| crystal | symmetry | case | functional | calculated band-gap energy [eV] | expt. |
|---|---|---|---|---|---|
| Ta5V2C6Si | R3m | biaxial ε_∥ = +2%, (0001) plane | PBEsol | 0.00 | - |
| InY2AlN4 | P-4m2 | - | HSEsol | 1.17 | - |
| SnSSe | C2/m | under uniaxial strain of -1% in the [010] direction | PBEsol0 | 1.96 | SnSSe (alloy, P-3m1): band gap 1.59 eV (nanostructure, diffuse reflectance) |
| Pt2Cu3Al5 | P4/mmm | +1.5% biaxial strain in the (001) plane, other dimensions held | PBE | 0.00 | - |
| HfZr2SnO8 | Amm2 | - | HSE06@PBE | 4.57 | - |
| InAl2As3 | P3m1 | in the GaAl2As3 lattice | PBE0@PBE | 2.24 | - |
| Hf5CuSn3 | P63/mcm | biaxial ε_∥ = +1%, (0001) plane | r2SCAN | 0.00 | - |
| Li2Ag4ZnPb | R-3m | -3.6% biaxial strain in the (0001) plane | RPBE+D3+SOC | 0.00 | - |
| ZrSn3S8 | R-3m | - | PBE | 0.65 | - |
| Cd2Mg2S3Te | Pmmm | P = 8 GPa | r2SCAN | 0.00 | - |
| Pb3S2Se | P-3m1 | under uniaxial strain of +1.5% in the [11-20] direction | HSE06@PBE | 0.52 | - |
| Ge5SiN8 | I-4 | biaxial ε_∥ = -1%, (001) plane | LAK | 3.39 | - |
| K3CrF7 | P4/mbm | NM calculation | vdW-DF2 | 0.00 | - |
| zirconium(IV) silicate | I41/amd | biaxial ε_∥ = -1.5%, (001) plane | HSE06@PBE | 7.00 | unstrained ZrSiO4 (body-centred tetragonal, I41/amd): band gap 6.5 eV (approximate) |
| InAlO3 | Cm | biaxial ε_∥ = +0.8%, (010) plane | PBE | 1.97 | - |
| Ag6ZnSn | Pmm2 | biaxial ε_∥ = -1.2%, (100) plane | PBEsol | 0.00 | - |